Q: What does PBE give for PbSi3C2Ge2 (Amm2, #38)?
A: The volume is 17.8 Å³ per atom.

Task: estimate the LDA result for Hf3Nb2N5 (R-3m, #166) (external pressure of 3 GPa).
Answer: density of states within about 0.2 eV of the Fermi level 0.314 states/eV per atom

Task: estimate the r²SCAN result for ordered W0.75Mo0.25O3 (Cm, #8) (under uniaxial strain of -2.4% in the [100] direction).
Answer: longest distance from Mo to its first shell of neighbours 1.789 Å and mean transverse strain 0.905 %

Task: estimate the PBEsol result for Ga3AlP4 (R3m).
Answer: calculated band gap 1.45 eV

Task: estimate the LDA result for RuCoNi2Si8 (P4mm, #99) (biaxial ε_∥ = +1%, (001) plane).
Answer: density of states within about 0.4 eV of the Fermi level 0.306 states/eV per atom

Q: What does MACE-MPA-0 (machine-learned potential) give for WSO6 (P4/mmm, #123)?
A: The lowest optical phonon at the zone centre (negative if imaginary) is -578.9 cm⁻¹.

Q: What does SevenNet-l3i5 (machine-learned potential) give for Hf2Ta2NbC5 (R-3m)?
A: The shear modulus (Hill average) is 165.6 GPa, the Young's modulus (Hill average) is 415.0 GPa, the elastic constant C11 is 487.2 GPa, the elastic constant C12 is 157.9 GPa, the elastic constant C13 is 190.1 GPa and the elastic constant C33 is 470.0 GPa.

Task: estimate the LDA result for a sheet of SnO (remark: without LO-TO splitting).
Answer: highest zone-center phonon frequency 541 cm⁻¹

Task: estimate the vdW-DF result for NbWN2Cl2 (Cm, #8).
Answer: formation energy -0.75 eV per atom

Task: estimate the MACE-MPA-0 (machine-learned potential) result for Cs2Zn3N2Se (P6/mmm, #191).
Answer: formation energy -0.14 eV per atom

Task: estimate the HSE06@PBE result for a 2D form of InSb3Te6 (remark: doubtful).
Answer: ionization potential 5.02 eV

Task: estimate the LDA result for ordered In0.5Ga0.5N (P3m1, #156).
Answer: bulk modulus 163 GPa

Task: estimate the PBEsol result for BSbO4 (I4_1/amd, #141).
Answer: elastic constant C13 161.1 GPa, elastic constant C33 588.2 GPa, elastic constant C44 135.8 GPa, Poisson's ratio (Hill average) 0.262, longitudinal speed of sound in a polycrystal 8.180 km/s and transverse speed of sound in a polycrystal 4.646 km/s

Task: estimate the r²SCAN result for ordered Hg0.125Zn0.875Te (Pm, #6) ((010)-plane biaxial strain: +3%, cell clamped out of plane).
Answer: mean electron effective mass 0.08 electron masses

Q: What does PBEsol give for VMnAlC (P3m1, #156) (P3m1 ordering, 33% unlike pairs) (remark: doubtful: it includes the strain energy of another functional's geometry)?
A: The formation energy is -0.38 eV per atom.

Q: What does PBEsol give for InAl2As3 (P3m1, #156) (using the InAl2Sb3 cell parameters)?
A: The shear modulus (Hill average) is 25.41 GPa, the Young's modulus (Hill average) is 51.81 GPa, the elastic constant C11 is 52.77 GPa, the elastic constant C12 is 2.02 GPa, the elastic constant C13 is -1.30 GPa and the elastic constant C33 is 57.26 GPa.

Q: What does PBEsol give for Ba2CoCuO6 (P-3m1, #164) (under uniaxial strain of -4.5% in the [0001] direction)?
A: The calculated band gap is 0.00 eV.

Q: What does PBE give for AlV3O6 (Pm, #6)?
A: The net magnetic moment is 0.48 μB per atom.

Task: estimate the PBEsol result for HfTaCN (R3m, #160).
Answer: formation energy -1.26 eV per atom

Q: What does PBE give for 3R-lithium titanium disulfide?
A: The density is 3.091 g/cm³, the mean distance to the nearest neighbour is 2.500 Å, the lattice constant a is 3.462 Å, the lattice constant c is 18.47 Å and the mean distance from the Li site to its 6 nearest neighbours is 2.571 Å.
In the lab, LiTiS2 (R-3m) shows a = 3.53, c = 18.075 Å (3-layer polytype, powder).

Task: estimate the PBE+D4 result for ordered Mg0.75Cd0.25F2 (Cmmm, #65).
Answer: calculated band gap 4.98 eV

Task: estimate the PBE result for ordered Ta0.5Nb0.5N (Pmm2, #25).
Answer: density of states within about 0.2 eV of the Fermi level 0.061 states/eV per atom, shear modulus (Hill average) 226.6 GPa, Young's modulus (Hill average) 550.8 GPa, Poisson's ratio (Hill average) 0.215, longitudinal speed of sound in a polycrystal 7.389 km/s and transverse speed of sound in a polycrystal 4.451 km/s

Task: estimate the PBEsol result for Ni2SbBr (P-4m2, #115).
Answer: density 6.682 g/cm³, mean distance to the nearest neighbour 2.418 Å, lattice constant a 3.374 Å, lattice constant c 6.963 Å and mean distance from the Sb site to its 4 nearest neighbours 2.438 Å

Task: estimate the rigid-ion Morse (force field) result for Zn2SnGeO6 (R3, #146) (biaxial ε_∥ = +3%, (0001) plane).
Answer: volume 10.6 Å³ per atom